First-principles data

Formula, Symmetry, System, Functional, Remark, Result, measured
Sc3GaAl2N6, P3m1, on the lattice of In3GaAl2N6, r²SCAN+SOC, -, computed smallest direct gap 3.276 eV, -
LaPtSbO6, P312, -, QSGW, -, computed smallest direct gap 5.456 eV, -
CdZn3Te4, "P-4m2, tetragonal", (001) in-plane biaxial strain of -1.6%, CAM-B3LYP, -, computed smallest direct gap 4.536 eV, -
AlBN2, "P-4m2, tetragonal", -, HSEsol, -, computed smallest direct gap 4.313 eV, -
BSe, "P-3m1, trigonal", -, rev-vdW-DF2, -, computed smallest direct gap 2.943 eV, -
In2Al3N5, R-3m, at 5 GPa, DFT (r2SCAN), -, computed smallest direct gap 3.112 eV, -
HfIrBi, "F-43m, cubic", at the lattice parameters of HfCoBi, N12, -, computed smallest direct gap 0.757 eV, -
SrCdBiF, P4/nmm, -2% uniaxial strain along [110], vdW-DF2, -, computed smallest direct gap 0.303 eV, -
InAlWO6, "P-31c, trigonal", (0001) in-plane biaxial strain of +1%, DFT (PBEsol), -, computed smallest direct gap 2.755 eV, -
PbBrI, "R-3m, rhombohedral", under an applied pressure of 1 GPa, HISS, -, computed smallest direct gap 3.011 eV, -
Pb5Ge2S5Se2, R3m, -, LC-ωPBE+SOC, -, computed smallest direct gap 4.220 eV, -
Al2CTe, "I-42d, tetragonal", -, evGW0@r²SCAN, -, computed smallest direct gap 1.456 eV, -
Si3Ge2Sn, P3m1, -, hybrid DFT (HSE06), -, computed smallest direct gap 0.389 eV, -
HfTi3Sn2C6, P3m1, -, GLLB-SC, -, computed smallest direct gap 1.995 eV, -
MgSO4, "Pmn2_1, orthorhombic", -, r²SCANh, -, computed smallest direct gap 7.864 eV, -
Ga3AlBAs5, "R3m, rhombohedral", -, HISS, -, computed smallest direct gap 1.048 eV, -
zinc-blende AlP, "F-43m, cubic", "biaxially strained by +1% in the (110) plane, cell otherwise fixed", DFT-LDA, -, computed smallest direct gap 2.982 eV, unstrained AlP (F-43m): smallest direct gap 3.62 eV
Ge3Se4O2, "P1, triclinic", "biaxially strained by +2.4% in the (010) plane, cell otherwise fixed", DD-r²SCANH, -, computed smallest direct gap 2.664 eV, -
La2Sc2InN5, "R3m, rhombohedral", at the lattice parameters of Y2Sc2InN5, HISS, -, computed smallest direct gap 1.474 eV, -
ScGaAlN3, I4mm, +1.5% biaxial strain in the (110) plane, PBE0, -, computed smallest direct gap 2.782 eV, -
MgHg3SSe2Te, "Cm, monoclinic", (100) in-plane biaxial strain of +1.2%, hybrid DFT (HSE06), -, "computed smallest direct gap 0.722 eV; energy relative to the unstrained cell 2.223 meV/atom; mean in-plane stress, positive in tension 1.029 GPa", -
ZnP2Te, "R3m, rhombohedral", -, SCAN+rVV10, doubtful: the gap is so narrow that the bands may be crossed or inverted, computed smallest direct gap 0.467 eV, -
NaLiAg2HfS4, P-42m, -, GW (G₀W₀@r²SCAN), -, computed smallest direct gap 3.808 eV, -
α-SnS, "Pnma, orthorhombic", (100) in-plane biaxial strain of -1%, SCAN+rVV10, -, computed smallest direct gap 1.402 eV, "unstrained SnS (Pnma): smallest direct gap 1.23 eV (20 K, photoreflectance)"
AgHg2GaTe4, "I-42m, tetragonal", -, DFT (r2SCAN), doubtful: the gap is so narrow that the bands may be crossed or inverted, computed smallest direct gap 0.136 eV, -
K2Ca2BiAs, "P4mm, tetragonal", "biaxially strained by +1.5% in the (001) plane, cell otherwise fixed", hybrid DFT (HSE06), -, computed smallest direct gap 1.594 eV, -
K2AcAlSe4, P2/m, -, DSH, -, computed smallest direct gap 2.113 eV, -
In2Sc3N5, "R3m, rhombohedral", -, SCAN0, -, computed smallest direct gap 3.379 eV, -
In4GaPAs4, "R3m, rhombohedral", -, LAK, -, computed smallest direct gap 0.559 eV, -
LaWN3, "Pmc2_1, orthorhombic", -, mTASK, -, computed smallest direct gap 1.644 eV, LaWN3 (R3c): smallest direct gap 2.2 eV (powder)
SiO2, "P2_1, monoclinic", -, N12-SX, -, computed smallest direct gap 7.699 eV, "SiO2 (P42/mnm): optical gap 8.75 eV (single crystal, 290 K, optical absorption threshold)"
Al8NP7, "P-4m2, tetragonal", -, hybrid DFT (HSE06), -, computed smallest direct gap 1.695 eV, -